crystal; space group; system; experiment; method; remark; result
tetragonal ordered GaAs0.2Sb0.8; I-4; -0.75% (110) biaxial strain; -; HSE06; -; V/N 27.3 Å3/atom
tetragonal Pb2Ag2La; I4/mmm; -; -; PET-OMat-S (machine-learned potential); -; V/N 27.2 Å3/atom
tetragonal AsPO4; I41/a; pressurized to 6 GPa; AsPO4 (Pnma) at ambient pressure: volume 12.71 Å³/atom (diffraction); PET-OMat-S (machine-learned potential); -; V/N 9.9 Å3/atom
trigonal AlCuF6; P-3; -2.4% (0001) biaxial strain; -; PBEsol; doubtful; ε_zz (z normal to the (0001) plane) 1.374 %
orthorhombic AlKO2; Pbca; +1.6% biaxial strain in (001), no Poisson relaxation; -; r2SCAN; -; "strain energy E_s 3.372 meV atom⁻¹; ⟨σ_∥⟩ (tension positive) 2.284 GPa"
hexagonal Ga2Ni4YLa; P-6m2; -; -; mBEEF; -; D(E) averaged from about 0.2 eV below to about 0.2 eV above E_F 0.603 states/eV per atom
trigonal HfCaN2O8; P-3; -; -; LDA+U; -; theoretical smallest valence-to-conduction band gap at the same k-point 3.736 eV
orthorhombic NiPtFe3Mn; Pmm2; pressurized to 2.5 GPa; -; PBEsol; doubtful; total magnetic moment per atom 0.94 Bohr magnetons per atom
Fe3Co; Immm; -; -; r2SCAN; -; longest Fe bond length in the first coordination shell 2.496 Å
hexagonal Cu6PtCo; P-6m2; constrained to the CoPtNi6 lattice; -; PET-OMat-S (machine-learned potential); -; "G_VRH 64.18 GPa; Hill-averaged Young's modulus 175.5 GPa; second-order elastic constant C11 321.1 GPa; second-order elastic constant C12 201.9 GPa; second-order elastic constant C13 146.0 GPa; second-order elastic constant C33 351.4 GPa"
cubic NiRu7; Fm-3m; -; -; PBEsol+SOC; doubtful; D(E) averaged from about 0.2 eV below to about 0.2 eV above E_F 0.984 states/eV per atom
SrTiO3; P4mm; -; SrTiO3 (Pm-3m): band gap 3.2 eV (bulk); GW (G₀W₀@PBEsol); -; theoretical electronic band gap 3.46 eV
trigonal YIn3Sc2N6; P3m1; -; -; N12; -; CBM effective mass 0.52 m_e
trigonal ordered In0.5Ga0.5P; P3m1; +1.5% biaxial strain in (0001), no Poisson relaxation; unstrained In0.5Ga0.5P (alloy, F-43m): band gap 1.9 eV (298 K, direct, random alloy (disordered Ga/In)); HSE06; -; theoretical smallest valence-to-conduction band gap at the same k-point 1.292 eV
monoclinic HgCd5O6; C2/m; +1.6% biaxial strain in (001), no Poisson relaxation; -; r2SCAN; -; "D(E) averaged from about 0.4 eV below to about 0.4 eV above E_F 0.267 states/eV per atom; strain energy E_s 6.328 meV atom⁻¹; ⟨σ_∥⟩ (tension positive) 4.806 GPa"
monoclinic ZnMgSSe; Pm; +0.8% (001) biaxial strain; -; N12; -; "ε_∞ (isotropic average) 5.132; n_avg (long-wavelength limit, mean over directions) 2.265"